Computed values

Within rev-vdW-DF2, C6NH6Br3 (space group P21/m) (-1% biaxial strain in the (001) plane) (remark: doubtful) is found to have an electron effective mass m* of 2.17 m0.

Within EAM (force field), Fe3PtNi2 (space group Cmmm, orthorhombic) is found to have a V/N of 11.5 Å^3/atom.

Within r²SCAN+D3(BJ), rock-salt InP (+2.4% uniaxial strain along [110]) is found to have a V/N of 20.5 Å^3/atom. As measured, unstrained InP (F-43m) has a volume of 25.27 Å³/atom (diffraction).

BaRuN3 (space group Cmcm, orthorhombic) was studied in HSE06 hybrid DFT, where its mean density of states in a window of roughly ±0.2 eV centred on EF equals 0.273 states/eV per atom.

Ru2Co3Ni2 (space group R3m, rhombohedral) was studied in SevenNet-0 (machine-learned potential) (remark: not the ground state), where its incompressibility equals 218 GPa.

Within r²SCAN+rVV10+SOC, C4H20Cl6Ir2O6 (space group P-1) (+3% uniaxial strain along [100], other dimensions held) (remark: doubtful) is found to have an electron effective mass m* of 4.40 m0.

Li4HF3 (space group Pm-3m, cubic) was studied in r2SCAN meta-GGA, where its enthalpy of formation equals -2.53 eV per atom.

Within r2SCAN meta-GGA, LiNbCoAl (space group F-43m, cubic) (-2.4% uniaxial strain along [110]) is found to have a V/N of 12.8 Å^3/atom.